Computed values

NbNi5Ga4 (P63/mmc), compare: mixture
functional: PBE against the same mixture
energy above the competing phase assemblage with the Perdew-Burke-Ernzerhof functional: 30 meV atom⁻¹

BaBe2(PO4)2 (C2/c)
functional: r2SCAN
remark: without LO-TO splitting
highest Γ-point phonon frequency: 1268 cm⁻¹

Nb7Bi (Pm-3)
functional: r2SCAN
ΔHf: -0.03 eV/atom

PdPt2Bi2Te2 (R3m)
functional: r2SCAN+rVV10
ΔHf: -0.29 eV/atom

KBeBO3 (P63/m)
functional: r2SCAN+rVV10
magnetization M: 0.00 μ_B/atom

Pb2P2S6 (P21/c)
functional: r2SCAN+rVV10
density: 4.78 g/cm^3
energy relative to competing phases: -62 meV atom⁻¹
E_coh: 3.73 eV/atom
measured: density = 4.66 g/cm³ (monoclinic)

tetragonal LaOCl (P4/nmm)
functional: r2SCAN
static εr: 15.2
measured: LaOCl (P4/nmm): static permittivity = 10.8 (nanostructure, along c)

Na2Ge2AsP (R3m)
functional: PBE
hole effective mass in the heaviest direction: 2.58 m₀
valence-band DOS effective mass: 3.31 m₀
splitting between the top two valence bands at the VBM: 1.06 eV
minimum splitting between the top two valence bands near the VBM: 0.02 eV
valence-band complexity factor: 21.9

SnI2 (Pmmn), start: r²SCAN
functional: G0W0 from r2SCAN
lowest direct r2SCAN+G0W0 bandgap: 2.36 eV
difference between the direct and fundamental band gaps (G0W0 from r2SCAN): 0.16 eV
measured: SnI2 (layered 2H-PbI2 type (1T) monolayer, P-3m1): band gap = 2.9 eV (monolayer, film, scanning tunnelling spectroscopy)

K2CaH2I2 (I4/mmm)
functional: optB86b-vdW
atomic volume: 28.2 Å3/atom

Ti2CrFe (Fm-3m)
functional: r2SCAN
remark: the magnetic order is undecided
magnetization M: 0.46 μ_B/atom

RbAlTiO4 (Pnn2), spin-paired calculation
functional: r2SCAN
density: 3.13 g/cm^3
E_coh: 5.96 eV/atom

Ru2AlGe (Fm-3m)
functional: r2SCAN
atomic volume: 13.3 Å3/atom

Sn2MoS2 (P-6m2)
functional: r2SCAN+rVV10
calculated E_gap: 0.00 eV

In2TiO5 (C2/m)
functional: optB86b-vdW
ΔHf: -2.07 eV/atom

alpha-quartz GeO2 (P3121)
functional: r2SCAN
ε_elec from r2SCAN: 2.95
measured: GeO2 (P42/mnm): electronic permittivity = 4.4 (along c)